Computed values

Crystal  Symmetry  System  Method  Remark  Result  experiment
tetragonal Mg$_{3}$AuIn$_{2}$  P4/mmm  -  r2SCAN+SOC  -  density of states within about 0.2 eV of the Fermi level 0.318 states/eV per atom  -
rhombohedral C$_{3}$H$_{12}$GaN  R3m  pressurized to 8 GPa  rVV10  -  lowest optical phonon at the zone centre (negative if imaginary) -276.6 cm⁻¹  -
cubic SmIr$_{3}$B  Pm$\bar{3}$m  (001) biaxial strain, ε = +0.75%  DFT (PBEsol)  -  density 16.27 g/cm³; mean distance to the nearest neighbour 2.282 Å; shortest distance from B to its first shell of neighbours 2.095 Å; longest distance from B to its first shell of neighbours 2.120 Å; strain normal to the (001) plane -0.462 %  -
orthorhombic SrCu$_{2}$SiSe$_{4}$  I222  -  DFT-LDA  -  calculated smallest direct gap 0.690 eV  -
monoclinic CoPd$_{3}$Ni  Cm  in the unit cell of Pd$_{3}$RhNi  DFT (PBEsol)  -  mean distance to the nearest neighbour 2.634 Å; mean distance from the Co site to its 12 nearest neighbours 2.672 Å  -
triclinic C$_{6}$H$_{14}$N$_{4}$O$_{4}$Te$_{2}$  P$\bar{1}$  -  HSE06+D3(BJ)  -  calculated band gap 2.62 eV  -
tetragonal MnNi$_{6}$Ga  P4/mmm  -2.4% uniaxial deformation along [001], cell otherwise fixed  DFT (PBEsol)  -  energy relative to the unstrained cell 5.849 meV/atom; uniaxial stress, positive in tension -7.069 GPa  -
cubic NiCu  Pm$\bar{3}$m  -  optB86b-vdW  -  density of states within about 0.2 eV of the Fermi level 1.604 states/eV per atom; mean Fermi velocity 1.855 10⁵ m/s; spin polarisation near the Fermi level -48.84 %; largest spin moment on one atom 0.203 μB  -
orthorhombic Hf$_{4}$InGe  Cmmm  -  r2SCAN meta-GGA  -  calculated band gap 0.00 eV  -
orthorhombic Ba$_{2}$ZnBi$_{2}$  Cmc2$_{1}$  -  DFT (PBEsol)  -  energy of formation -0.73 eV per atom  -
rhombohedral Ta$_{5}$C$_{3}$P$_{2}$  R$\bar{3}$m  +3% uniaxial deformation along [0001], cell otherwise fixed  HSE06 hybrid DFT  -  density of states within about 0.2 eV of the Fermi level 0.224 states/eV per atom  -
hexagonal SiSn  P6$_{3}$mc  -  DFT-LDA  -  calculated smallest direct gap 0.357 eV  -
cubic CaMnAu$_{2}$  Fm$\bar{3}$m  -  DFT (PBEsol)  -  net moment 1.08 μB per atom  -
cubic NbO$_{2}$  Fm$\bar{3}$m  -  DFT-LDA  doubtful: it includes the strain energy of another functional's geometry  energy relative to the I41/a structure 145.3 meV/atom  -
Cd5SSeTe3  R3m  R3m order with 7% unlike pairs  vdW-DF  doubtful: it includes the strain energy of another functional's geometry  energy relative to the R3m order with 14% unlike pairs -0.003 meV/atom  -
rhombohedral CsBiSSe  R3m  (0001) biaxial strain, ε = +1.6%  r2SCAN meta-GGA  -  hole mass (harmonic mean over directions) 0.944 m_e; energy relative to the unstrained cell 3.317 meV/atom; mean in-plane stress, positive in tension 1.001 GPa  -
hexagonal W$_{3}$Se$_{4}$  P6$_{3}$/m  -  PET-OMat-S (machine-learned potential)  -  elastic constant C44 40.70 GPa; Poisson's ratio (Hill average) 0.246; longitudinal speed of sound in a polycrystal 3.506 km/s; transverse speed of sound in a polycrystal 2.034 km/s; elastic Debye temperature 243.4 K  -
tetragonal MgTaPtAu  P4mm  -  r2SCAN meta-GGA  -  volume 16.6 Å³ per atom  -
monoclinic Sr$_{4}$MgZnSb$_{4}$  Cm  (001) biaxial strain, ε = -0.75%  evGW0@r2SCAN  -  calculated band gap 1.41 eV  -
tetragonal TaMoN  P4/nmm  pressurized to 1.5 GPa  r2SCAN meta-GGA  -  lattice constant a 3.077 Å; lattice constant c 7.816 Å; density 13.06 g/cm³; mean distance to the nearest neighbour 2.193 Å; shortest distance from Mo to its first shell of neighbours 2.188 Å; longest distance from Mo to its first shell of neighbours 2.188 Å  TaMoN (P4/nmm) at ambient pressure: a = 3.081, c = 7.8 Å (diffraction)
tetragonal BaSr$_{2}$MgSb$_{2}$O  I4mm  -  HSE06 hybrid DFT  -  mean electron mass 0.14 electron masses  -
La2Y4Li5Au  I4/mmm  -  SevenNet-l3i5 (machine-learned potential)  -  volume 26.3 Å³ per atom  -
Mg3Al2SiO8  Cm  +1% biaxial strain in the (010) plane, other dimensions held  DFT (PBEsol)  -  mean electron mass 0.35 electron masses  -
KLiAgAs  R3m  -  HSE06 hybrid DFT  doubtful: it includes the strain energy of another functional's geometry  energy of formation -0.46 eV per atom  -
rhombohedral CsZnAs$_{3}$O$_{6}$  R3  -  DFT (PBEsol)  -  energy of formation -1.36 eV per atom  -
SrO2  C2/c  +0.75% shear strain between [010] and [001]  r2SCAN meta-GGA  -  energy relative to the unstrained cell 0.087 meV/atom; shear stress 0.252 GPa  -
orthorhombic LiMoPO  Pmma  (100) biaxial strain, ε = +1.2%  HSE06 hybrid DFT  -  density of states within about 0.2 eV of the Fermi level 0.282 states/eV per atom  -
rhombohedral Y$_{3}$Pd$_{2}$Ga$_{7}$  R$\bar{3}$m  in the unit cell of Y$_{3}$Pd$_{2}$Al$_{7}$  r2SCAN meta-GGA  -  mean distance to the nearest neighbour 2.744 Å; mean distance from the Ga site to its first shell of neighbours 2.720 Å  -
tetragonal BaMg$_{2}$LaFe  P4/mmm  (001) biaxial strain, ε = +2%  DFT (PBEsol)  -  density of states within about 0.2 eV of the Fermi level 0.940 states/eV per atom; energy relative to the unstrained cell 4.516 meV/atom; mean in-plane stress, positive in tension 1.279 GPa  -
MoW3Se7Te  P3m1  -  r2SCAN+D3(BJ)  -  volume 21.1 Å³ per atom  -
trigonal Sn$_{4}$Pb$_{2}$S$_{3}$Te$_{3}$  P3m1  -  HSE06 hybrid DFT  -  calculated band gap 0.29 eV  -
orthorhombic AuRhGeS$_{4}$  Imma  -  r2SCAN meta-GGA  -  volume 18.5 Å³ per atom  -